Calculations on holes in Rh2O3(II)-type Ga2O3 with HSE06 + spin-orbit coupling yield a Seebeck coefficient S at T = 900 K and doping concentration 1e+18 cm⁻³ of 919 μV/K, a Seebeck coefficient S at T = 900 K and doping concentration 1e+19 cm⁻³ of 721 μV/K, a Seebeck coefficient S at T = 900 K and doping concentration 1e+20 cm⁻³ of 523 μV/K and a Seebeck coefficient S at T = 900 K and doping concentration 1e+21 cm⁻³ of 325 μV/K.

With r2SCAN + spin-orbit coupling, we obtain for CaLaNi10 [Pmmm] a magnetic anisotropy constant K of 0.56 MJ/m³, a MAE of 0.057 meV per magnetic atom, an anisotropy field of 4.7 T, a dimensionless magnetic hardness (κ) of 2.81 and an upper bound on (BH)_max of 18 kJ/m³.

Calculations on GaZn2Au2Sc [#164] with DFT-r2SCAN yield an electric field gradient Vzz at Au of 17.5 ×10²¹ V/m², a ηQ(Au) of 0.00, an Au quadrupolar coupling magnitude of 232 MHz and a highest-frequency Au NQR line of 116 MHz.

Calculations on interstitial phosphorus in cubic InP [#216] with DFT-HSE06 yield a zero-phonon line for hole capture in charge state 0 of 0.73 eV, a Franck-Condon shift dFC for capture of a hole by a center of charge 0 of 0.60 eV, a mean phonon energy of the q → q + 1 hole-capture transition with q = 0 of 22 meV and a ΔEb (classical, nonradiative hole capture, q = 0) of 0.01 eV.

With G₀W₀@r2SCAN, we obtain for rock-salt LuN (on the r2SCAN structure) a calculated smallest valence-to-conduction band separation at the same k-point of 1.61 eV. Measurements on it find a smallest direct gap of 1.55 eV (optical absorption edge).

Calculations on HgMg3Se4 [#31] with r2SCAN+rVV10 yield a √⟨u_a²⟩ of Se at 298 K of 0.123 angstrom, a Se rms displacement from equilibrium along b, ⟨u_b²⟩^(1/2), at 298 K of 0.123 angstrom and a 298 K rms displacement ⟨u_c²⟩^(1/2) of selenium atoms of 0.123 angstrom.

Calculations on V2Sb [#139] with r2SCAN + spin-orbit coupling yield a magnetic anisotropy constant K of 0.36 MJ/m³ and a MAE of 0.061 meV per magnetic atom.

With DFT-r2SCAN, we obtain for amorphous Nb2O5 on monolayer MoSe2 (remark: a learned potential made the glass; this method failed its lab check) a dielectric film density of 3.874 g cm⁻³ and an optical dielectric constant of the insulator of 4.144.

With r2SCAN with HSE06 band edges, we obtain for a titanium antisite on the copper site in TiCuNaS3 [#62] (in the growth that favours it most) a formation energy with the Fermi level at midgap of 0.56 eV.

Calculations on F-43m SiGe(110) on I-42d ZnSiAs2(110) with r2SCAN+rVV10 with HSE06 band edges (remark: not checked against measurements) yield a valence-band edge of SiGe above that of ZnSiAs2 of 0.48 eV and a conduction-band edge of SiGe above that of ZnSiAs2 of -0.21 eV.

Calculations on Ga3AuLa [#119] with DFT-r2SCAN yield an Au quadrupolar coupling magnitude of 240 MHz and a highest-frequency Au NQR line of 120 MHz.

Calculations on electron carriers in C3H3KO3 [#14] with HSE06 + spin-orbit coupling yield a Seebeck coefficient S at T = 600 K and doping concentration 1e+18 cm⁻³ of -711 μV/K, a Seebeck coefficient S at T = 600 K and doping concentration 1e+19 cm⁻³ of -512 μV/K, a Seebeck coefficient S at T = 600 K and doping concentration 1e+20 cm⁻³ of -315 μV/K and a Seebeck coefficient S at T = 600 K and doping concentration 1e+21 cm⁻³ of -129 μV/K.

Calculations on holes in Sr2OI2 [Ibam] with HSE06 + spin-orbit coupling yield a maximum power factor divided by relaxation time at room temperature with a Seebeck coefficient magnitude of at least 100 μV/K of 7.2 ×10¹⁰ W/(m K² s).

With DFT-r2SCAN, we obtain for Ir-193 Moessbauer spectrometry of In5Ir2Ca [#71] a Mössbauer quadrupole splitting of iridium of 2.35 mm/s, an electric field gradient Vzz at Ir of 14.6 ×10²¹ V/m² and a ηQ(Ir) of 0.50.

With DFT-r2SCAN, we obtain for SrF3 [Cmcm] a calculated smallest valence-to-conduction band separation at the same k-point of 1.67 eV.

With DFT-r2SCAN, we obtain for La2Ni4AuAs3 [P-4m2] a ηQ(La) of 0.32, an electric field gradient Vzz at Au of 12.6 ×10²¹ V/m² and a ηQ(Au) of 0.00.

Calculations on Au-197 Moessbauer spectrometry of AuNiMn [#44] with DFT-r2SCAN yield a Mössbauer quadrupole splitting of gold of -1.29 mm/s, an electric field gradient Vzz at Au of -11.5 ×10²¹ V/m² and a ηQ(Au) of 0.62.

With r2SCAN + spin-orbit coupling, we obtain for IrPd5 [Cmmm] an Ir orbital moment for magnetization along the b axis of 0.183 μ_B and an orbital moment μL of Ir for spins parallel to the c axis of 0.158 μ_B.

Calculations on IrHg3K2O6 [#12] with DFT-r2SCAN yield an electric field gradient Vzz at Ir of -10.4 ×10²¹ V/m² and a ηQ(Ir) of 0.65.

Calculations on Ag2GeS3 [Cmc21] (on the r2SCAN structure) with G₀W₀@HSE06 yield a calculated smallest valence-to-conduction band separation at the same k-point of 2.28 eV. In experiments on it, the smallest direct gap is 2.13 eV (powder, UV-vis diffuse reflectance).

With DFT-r2SCAN, we obtain for Sn4AuPt3Ba2 [#115] an Au quadrupolar coupling magnitude of 74.1 MHz and a highest-frequency Au NQR line of 37.0 MHz.

With DFT-r2SCAN, we obtain for the 197Au Mössbauer spectrum of Ba8PtAu2In [P2/m] a Mössbauer quadrupole splitting of gold of 0.35 mm/s, an electric field gradient Vzz at Au of 3.15 ×10²¹ V/m² and a ηQ(Au) of 0.53.

Calculations on MoV3O6 [#146] with r2SCAN+U yield an rms atomic displacement of vanadium per Cartesian direction at 0 K of 0.038 angstrom, an rms atomic displacement of molybdenum per Cartesian direction at 0 K of 0.032 angstrom and an rms atomic displacement of oxygen per Cartesian direction at 0 K of 0.053 angstrom.

With DFT-r2SCAN, we obtain for Ir2CoTa [#123] an electric field gradient Vzz at Ir of 13.8 ×10²¹ V/m², a ηQ(Ir) of 0.16, an Ir quadrupolar coupling magnitude of 272 MHz and a highest-frequency Ir NQR line of 137 MHz.